Formula	Space group	System	Functional	Result	lab value
SnGeN2	Ima2	-	DFT (PBEsol)	lattice parameter a 5.627 Å; b lattice parameter 7.692 Å; unit-cell parameter c 5.089 Å; density ρ 6.614 g/cm3; average nearest-neighbor distance ⟨dNN⟩ 1.955 Å	-
SnAl2	Immm	ε_biax = -0.8% in the (010) plane	DFT (PBE)	lattice parameter a 3.051 Å; b lattice parameter 3.982 Å; unit-cell parameter c 10.15 Å; density ρ 4.647 g/cm3; average nearest-neighbor distance ⟨dNN⟩ 2.904 Å; shortest Al–X distance (X in the first shell) 2.831 Å	-
MnPtNiGa	F-43m	-	DFT (PBE)	lattice parameter a 6.041 Å; density ρ 11.40 g/cm3; average nearest-neighbor distance ⟨dNN⟩ 2.616 Å	-
TiPtSi	Pnma	-	DFT (PBE)	lattice parameter a 6.373 Å; b lattice parameter 3.816 Å; unit-cell parameter c 7.397 Å; density ρ 10.01 g/cm3; average nearest-neighbor distance ⟨dNN⟩ 2.485 Å; shortest Ti–X distance (X in the first shell) 2.649 Å	a = 6.335, b = 3.801, c = 7.336 Å (powder XRD, on the paper's own axes)